Calculated properties

According to rev-vdW-DF2, PCoS3 (P4mm) has a density of 3.468 g/cm3, an average nearest-neighbor distance of 2.191 angstrom, an a-axis lattice constant of 4.172 angstrom, a length of lattice vector c of 5.120 angstrom and an average nearest-neighbor distance at the 4-coordinate P site of 2.369 angstrom.

According to DFT-PBE, a 2D form of BiBr3 has a calculated smallest valence-to-conduction band gap at the same k-point of 3.095 eV.

According to DFT-PBE, BaMnS3 (P63/mmc) (no spin) (remark: doubtful) has an energy difference ΔE with respect to the ferromagnetically initialised state of 814.6 meV per Mn atom.

According to DFT-PBEsol, NaCoF4 (Cmmm) (-1% biaxial strain in the (001) plane) has a longest F–X distance (X = first-shell neighbor) of 2.009 angstrom and a strain perpendicular to the (001) plane of 0.556 %.

At the DFT-r2SCAN level, In3GaTe4 (I-42m) (remark: without LO-TO splitting) shows an ω_max(Γ) of 205 cm^-1.

According to DFT-PBE, cubic BaTiO3 (+1.2% biaxial strain in the (111) plane) has an E(ε) − E(0) of 3.838 meV per atom and a mean in-plane stress σ_∥ (positive = tensile) of 4.162 GPa.

At the DFT-PBEsol level, ErNbO4 (I-4m2) (+2% biaxial strain in the (001) plane) shows an a-axis lattice constant of 4.073 angstrom, a length of lattice vector c of 10.55 angstrom, a density of 6.150 g/cm3, an average nearest-neighbor distance of 2.014 angstrom, a shortest bond length from Nb to its first coordination sphere of 1.944 angstrom and a longest Nb–X distance (X = first-shell neighbor) of 2.052 angstrom.

When Al0.5Ga1.5O3 (alloy, monoclinic beta, C2/m) is measured, the band gap is 5.15 eV (film, XPS energy loss onset). At the HSE06@PBE level, Ga3AlO6 (Cm) (-1.6% biaxial strain in the (100) plane) shows a calculated energy gap of 4.3 eV.